SnSi13 (R3) (on the lattice of GeSi13) was studied in DFT (r2SCAN), where its K$_{0}$ equals 105 GPa. Within DFT (PBEsol), Ge$_{3}$Si$_{2}$C (Cm) (shear strain of +3% between the [001] and [010] directions) is found to have an average distance from each atom to its closest neighbor of 2.118 angstrom, a minimum first-shell coordination distance d$_{min}$ of C of 1.886 angstrom and a longest C–neighbour distance in the first coordination sphere of 2.120 angstrom. Within DFT (PBE), ordered Hf$_{0.25}$Zr$_{0.25}$Ti$_{0.5}$O$_{2}$ (C2/m) (remark: doubtful) is found to have an effective mass of electrons of 0.95 m0. AsTe (P6$_{3}$/mmc) (initial structure: wurtzite) was studied in DFT (PBE), where its formation energy from the elements equals 0.27 eV/atom. AlSbO4 (P3121) (+1.5% biaxial strain in the (0001) plane) was studied in DFT (PBE), where its strain component in the direction normal to (0001) equals -0.591 %. Within DFT (PBEsol), a sheet of PdTe2 (-1% biaxial strain in its plane) is found to have an electron affinity (EA) of 3.86 eV. Within SevenNet-0 (machine-learned potential), MgGe$_{2}$O$_{5}$ (Cmcm) is found to have a modulus of rigidity (Hill average) of 69.71 GPa, a Young's modulus (Voigt–Reuss–Hill average) of 183.1 GPa, a Poisson's ratio (Hill) of 0.313, a polycrystalline longitudinal sound velocity of 7.387 km/s, a polycrystalline shear wave velocity of 3.853 km/s and a Θ$_{D}$ (elastic) of 576.5 K. YVSe$_{4}$ (P3m1) was studied in PBE+D3(BJ) (remark: doubtful), where its formation energy from the elements equals -0.85 eV/atom. Within DFT (PBEsol), CuInSe$_{2}$ (P$\bar{4}$m2) (biaxial ε$_{∥}$ = -1%, (001) plane) is found to have an elastic strain energy of 1.048 meV per atom and a ⟨σ$_{∥}$⟩ (tension positive) of -0.660 GPa. ordered NaTa$_{0.5}$Nb$_{0.5}$O$_{3}$ (R3) (biaxially strained by +2% in the (0001) plane, cell otherwise fixed) was studied in SevenNet-l3i5 (machine-learned potential), where its elastic strain energy equals 9.480 meV per atom and its ⟨σ$_{∥}$⟩ (tension positive) equals 5.479 GPa. NdOCl (Cmme) was studied in MACE-MPA-0 (machine-learned potential), where its mean atomic volume equals 18.8 Å3/atom. Experiment gives NdOCl (P4/nmm) a volume of 18.25 Å³/atom (diffraction). Within PBE+D3(BJ), Sb$_{2}$Te$_{3}$ (R$\bar{3}$m) is found to have a cell parameter a of 4.272 angstrom, a lattice constant c of 29.87 angstrom, a ρ$_{calc}$ of 6.610 g/cm³ and an average distance from each atom to its closest neighbor of 3.034 angstrom. When it is measured, a = 4.267, c = 30.468 Å (rhombohedral layered tetradymite type, 300 K, hexagonal setting, powder XRD) and the density is 6.44 g/cm³ (298 K). Within DFT (PBEsol), BaTiO$_{3}$ (Amm2) (biaxial ε$_{∥}$ = -0.75%, (010) plane) is found to have a cell parameter a of 3.925 angstrom, a lattice parameter b of 5.674 angstrom, a lattice constant c of 5.630 angstrom, a ρ$_{calc}$ of 6.177 g/cm³, an average distance from each atom to its closest neighbor of 2.069 angstrom and a minimum first-shell coordination distance d$_{min}$ of Ba of 2.737 angstrom. In the lab, BaTiO3 (Amm2) shows a = 3.986, b = 5.674, c = 5.69 Å (diffraction, on the paper's own axes). In the lab, unstrained BaTiO3 (phase not stated) shows a density of 5.9 g/cm³ (described as isotropic). Within PBE+D3(BJ), InGaAlP3 (Imm2) (+3% biaxial strain in the (001) plane) is found to have an effective mass of electrons of 0.12 m0. Within PET-OMAD-S (machine-learned potential), Lu$_{4}$IrAuAg$_{2}$ (R$\bar{3}$m) (remark: without LO-TO splitting) is found to have a highest-frequency Γ mode without LO–TO splitting of 123 cm⁻¹. Hf2ZrCN2 (C2/m) (Immm order) was studied in DFT (PBEsol), where its ρ$_{calc}$ equals 11.46 g/cm³ and its average distance from each atom to its closest neighbor equals 2.267 angstrom. Sn₂HfNbO₆ (P4/mmm, no. 123) was studied in revTPSS (remark: doubtful: it includes the strain energy of another functional's geometry), where its formation energy from the elements equals -2.12 eV/atom. Within DFT (PBEsol), MnCoB (Pnma) (constrained to the MnCoP lattice) is found to have an electronic density of states near the Fermi level (within about 0.4 eV) of 0.831 states/eV per atom, a spin polarization near E$_{F}$ of -4.78 % and a maximum local spin moment of 3.046 μ_B. Within DFT (LDA), α-BeCl2 (Ibam) (remark: without LO-TO splitting) is found to have a highest-frequency Γ mode without LO–TO splitting of 700 cm⁻¹. Within HSE06@PBE, ordered Ge$_{0.5}$Si$_{0.5}$O$_{2}$ (Imm2) (pressure: 2.5 GPa) is found to have a computed band gap of 6.26 eV. Within DFT (PBE), Hf$_{3}$N$_{4}$ (Fd$\bar{3}$m) is found to have a computed band gap of 1.03 eV. In experiments on Hf3N4 (cubic (c-Hf3N4), I-43d), the band gap is 1.8 eV. Within DFT (LDA), MgLa2TiO6 (P21/c) (+2.25% shear strain between [010] and [100]) is found to have an elastic strain energy of 1.673 meV per atom and a shear stress of 2.017 GPa. HfNbAlC (P$\bar{3}$m1) was studied in PET-MAD-S 1.6 (machine-learned potential), where its mean atomic volume equals 15.4 Å3/atom. Within DFT (PBEsol), corundum-type Rh$_{2}$O$_{3}$ is found to have a m$_{h}$* (harmonic average over directions) of 2.100 m0. Within DFT (PBE), Ge2Si (P3m1) is found to have a modulus of rigidity (Hill average) of 53.14 GPa, a Young's modulus (Voigt–Reuss–Hill average) of 127.0 GPa, an elastic tensor component C$_{11}$ of 146.7 GPa, an elastic tensor component C$_{12}$ of 34.64 GPa and an elastic tensor component C$_{13}$ of 26.36 GPa. Within WC, ordered GeZr$_{0.5}$Ti$_{0.5}$O$_{3}$ (R3m) is found to have a computed band gap of 2.41 eV. Within DFT (PBEsol), SnSiO4 (F-43m) is found to have a lowest optical phonon frequency at Γ (imaginary shown as negative) of -122.2 cm⁻¹. Within DFT (PBEsol), ordered In$_{0.25}$Ga$_{0.25}$Al$_{0.5}$P (P3m1) (remark: without LO-TO splitting) is found to have a highest-frequency Γ mode without LO–TO splitting of 440 cm⁻¹. Within DFT (r2SCAN), Ti3AlC2 (P63/mmc) is found to have a cell parameter a of 3.072 angstrom, a lattice constant c of 18.64 angstrom, a ρ$_{calc}$ of 4.243 g/cm³, an average distance from each atom to its closest neighbor of 2.232 angstrom, a minimum first-shell coordination distance d$_{min}$ of Al of 2.894 angstrom and a longest Al–neighbour distance in the first coordination sphere of 3.072 angstrom. In the lab, it shows a = 3.078, c = 18.579 Å (312 MAX phase, polycrystal, XRD Rietveld refinement) and a density of 4.2 g/cm³ (312 MAX phase). CdHgSe2 (Pmn21) was studied in DFT (PBE) (remark: doubtful), where its modulus of rigidity (Hill average) equals 13.00 GPa, its Young's modulus (Voigt–Reuss–Hill average) equals 35.44 GPa, its Poisson's ratio (Hill) equals 0.363, its polycrystalline longitudinal sound velocity equals 3.062 km/s, its polycrystalline shear wave velocity equals 1.418 km/s and its Θ$_{D}$ (elastic) equals 152.6 K. Within hybrid DFT (HSE06), Ba2PbSnO6 (Fm-3m) is found to have a computed band gap of 0.85 eV. Ta$_{2}$Nb$_{2}$C$_{3}$Si (R3m) was studied in MACE-MPA-0 (machine-learned potential), where its formation energy from the elements equals -0.53 eV/atom.